Computed values

Heusler InAg2Li, -1% uniaxial strain along [111] / DFT-r2SCAN / mean density of states in a window of roughly ±0.2 eV centred on EF: 0.266 states/eV per atom / mean Fermi velocity ⟨vF⟩: 12.95 10⁵ m/s / strain-induced change in total energy: 0.731 meV/atom / uniaxial tensile stress (negative in compression): -1.296 GPa
L10 PtFe (P4/mmm, No. 123), +1% biaxial strain in the (001) plane / DFT-r2SCAN / magnetization M: 1.80 μB per atom; vs expt.: unstrained PtFe (P4/mmm): net moment 1.7 μB/atom
Ga2NiLa (Cmmm, No. 65), +1.2% uniaxial strain along [010] / DFT-PBE / volume: 20.2 Å³ per atom
In2PAs (Pmn21, No. 31) / revPBE+D3(BJ) (remark: doubtful: the gap is so narrow that the bands may be inverted) / effective mass of electrons: 0.03 mₑ
AlSc2N3 (Immm, No. 71), +1.5% biaxial strain in the (001) plane / CHGNet 0.3.0+D3(BJ) (machine-learned potential) / volume: 10.4 Å³ per atom
AlGa2As3 (Imm2, No. 44), -0.8% biaxial strain in the (001) plane / HSE06@PBE / calculated minimum vertical band gap: 1.660 eV
W2S3Se (Cm, No. 8) / PBE+D3(BJ) / calculated density: 8.364 g cm⁻³ / mean nearest-neighbour distance: 2.426 Å / a: 12.39 Å / unit-cell parameter b: 3.187 Å / c: 5.515 Å / lattice parameter β (conventional cell): 98.38 degrees
Ag2IBr (P4/mmm, No. 123) / DFT-PBE / volume: 26.0 Å³ per atom
In3AlP3Sb (Pmm2) / r2SCAN+rVV10 / calculated minimum vertical band gap: 0.902 eV
B1 YAs, -0.75% uniaxial strain along [001] / DFT-PBE / volume: 24.6 Å³ per atom; vs expt.: unstrained YAs (Fm-3m): volume 24.21 Å³/atom (diffraction)
Cd2MgTe3 (P3m1, No. 156) / r2SCAN+D4 / volume: 34.3 Å³ per atom
ZrSiO4 (Cmmm, No. 65), on the lattice of GeSiO4 / rigid-ion Morse (force field) (remark: without LO-TO splitting) / highest optical phonon frequency at Γ: 1282 cm-1; vs expt.: unstrained ZrSiO4 (zircon, tetragonal, I41/amd): highest zone-centre phonon 1008 cm⁻¹ (Raman spectroscopy)